Computed values

At the B3LYP level, TiSnSe4O12 in P-1 shows a computed band gap of 4.36 eV.
According to PBEsol, a neutral tungsten self-interstitial in cubic WO3 (32-atom cell, O-rich) (remark: doubtful: it includes the strain energy of another functional's geometry) has a formation energy of 12.58 eV.
According to PBE0@PBE, Hf2ZrS6 (hafnium zirconium sulfide) in C2/m has a computed smallest direct gap of 2.597 eV.
At the PBEsol level, the (010) surface of NbW in Cmmm (13.5 Å film) shows a work function of 4.68 eV.
According to RPBE, Cu in Fm-3m has a density of states within about 0.4 eV of the Fermi level of 0.331 states/eV per atom.
According to HSE06, gallium-site iron (site 2 of 2) in Ga3Al2P2As3 in Imm2 (16.7% Fe) has a computed widest gap near the Fermi level of 0.680 eV, a computed gap between filled and empty levels of 0.680 eV, a net spin moment of the cell of 5 μB and a largest spin moment on one atom of 3.734 μB.
At the HSE06 level, the (11-20) face of CaCdAsBr in P-6m2 (7.2 Å film) shows a computed band gap of 2.45 eV.
At the Stillinger-Weber (force field) level, Cd8SeSTe6 in Cm shows a volume of 31.9 Å³ per atom.
At the PBEsol level, MnCo3PtNi3 in P-4m2 shows a computed band gap of 0.00 eV.
At the PBE level, the (111) surface of fluorite-type CoSi2 in Fm-3m (18.4 Å film) (remark: doubtful: the run may have ended in a false, metastable or unconverged electronic or spin state) shows a work function of 5.15 eV. When CoSi2 (Fm-3m) is measured, the work function is 4.4 eV (approximate mid-value of reported values).
At the PW91 level, the (11-20) face of In2AlP2As in P3m1 (10.4 Å film) (remark: doubtful: it includes the strain energy of another functional's geometry) shows a surface energy of 0.66 J/m².
According to PBE, the (110) face of chalcopyrite CuAlTe2 (4.3 Å film) has a computed smallest direct gap of 1.886 eV. When bulk CuAlTe2 (I-42d) is measured, the band gap is 2.18 eV (single crystal, 80 K, absorption edge from transmission and reflection).
At the LDA level, HfCl4 (hafnium chloride) in P2/c shows a volume of 24.6 Å³ per atom. In experiments on HfCl4 (P2/c), the volume is 27.35 Å³/atom (diffraction).
At the PBE+D3(BJ) level, a sheet of ZrSnS4 in P2/m (3 layers) shows a cleavage energy of 0.37 J/m².
According to HSE06, a two-dimensional (2D) nanosheet of W2MoTe3Se3 (remark: doubtful) has an electron affinity of 3.63 eV.
According to r2SCAN, gallium-site tin in SrGaAl2Si (strontium gallium aluminum silicide) in P-3m1 (1 in 8) has a substitution energy of -0.12 eV.